Simulation summary

In the lab, CsIO3 (R3m) shows a volume of 20.37 Å³/atom (296 K, diffraction). When CsIO3 in R3m is calculated with r2SCAN+rVV10, the mean atomic volume is 19.7 Å^3/atom.
We ran r2SCAN meta-GGA on MgAu2Sn2 in P-4m2 and found that its flat-surface solar absorptance is 26 %, its plasmonic FOM (−Re ε/Im ε) at 555 nm is 1.89, its spectral reflectance at 555 nm is 80 %, its luminous transmittance in daylight (10 nm film) is 45 % and its reflectance contrast between polarisations at 555 nm is 0 points.
We ran r2SCAN meta-GGA on Heusler LuAu2In and found that its calculated density is 14.05 g cm⁻³, its energy relative to the most stable decomposition products is 10 meV per atom, its cohesive energy is 4.12 eV atom⁻¹ and its N(E_F) is 0.39 per eV per atom.
We ran r2SCAN meta-GGA on ErNb4C5 in R-3m and found that its E_form is -0.64 eV atom⁻¹.